Q: What does r2SCAN meta-GGA give for C15 CaPd2 (space group Fd-3m)?
A: The cell volume per atom is 18.9 Å³/atom.

Q: What does DFT-LDA give for TiNbO₄ (space group Cmmm, #65)?
A: The cell volume per atom is 10.8 Å³/atom.

Q: What does SCAN give for rock-salt lithium chloride (space group Fm-3m, #225)?
A: The cell volume per atom is 16.7 Å³/atom.
Experiment gives it a volume of 17.00 Å³/atom (diffraction).

Q: What does MACE-MPA-0 (machine-learned potential) give for MgZnW2O8 (space group P2) (-2% biaxial strain in the (001) plane)?
A: The cell volume per atom is 11.3 Å³/atom.

Task: estimate the DFT (PBEsol) result for TeO3 (space group R-3c) (-3% biaxial strain in the (0001) plane).
Answer: cell volume per atom 11.2 Å³/atom
In the lab, unstrained TeO3 (R-3c) shows a volume of 11.35 Å³/atom (diffraction).

Task: estimate the SevenNet-l3i5 (machine-learned potential) result for SrAl2ZrO6 (space group I-42m).
Answer: cell volume per atom 10.4 Å³/atom

Task: estimate the LAK result for ScRuGe (space group P-62m) (-2.4% biaxial strain in the (0001) plane).
Answer: cell volume per atom 16.3 Å³/atom

Q: What does DFT (PBE) give for In3GaN4 (space group Pm)?
A: The cell volume per atom is 15.0 Å³/atom.

Task: estimate the r2SCAN+rVV10 result for boron arsenide (space group P6₃/mmc, #194).
Answer: cell volume per atom 18.4 Å³/atom
When BAs (F-43m) is measured, the volume is 13.63 Å³/atom (diffraction).

Q: What does MACE-MPA-0 (machine-learned potential) give for HfTiNi₂Si₄ (space group Pm, #6) (uniaxially strained by +1% along [100])?
A: The cell volume per atom is 14.3 Å³/atom.

Q: What does PET-OMat-S (machine-learned potential) give for CaHfNi₄Si₄ (space group C2/m, #12) (uniaxially strained by -2% along [100])?
A: The cell volume per atom is 14.3 Å³/atom.

Task: estimate the PBEsol+D3(BJ) result for H₂ZnSO₅ (space group P-1, #2) (-3.6% (100) biaxial strain).
Answer: cell volume per atom 8.9 Å³/atom
When unstrained H2ZnSO5 (C2/c) is measured, the volume is 9.83 Å³/atom (diffraction).

Q: What does PET-MAD-S 1.6 (machine-learned potential) give for BaCaZr₂O₆ (space group P4/mmm, #123) (under 5 GPa pressure)?
A: The cell volume per atom is 13.9 Å³/atom.

Task: estimate the PET-OMat-S (machine-learned potential) result for AgFeNiAl (space group F-43m, #216).
Answer: cell volume per atom 13.8 Å³/atom

Task: estimate the DFT (PBEsol) result for InAlN₂ (space group Cm, #8).
Answer: cell volume per atom 12.8 Å³/atom

Q: What does PET-OMat-S (machine-learned potential) give for TiTaC (space group P3m1, #156)?
A: The cell volume per atom is 13.5 Å³/atom.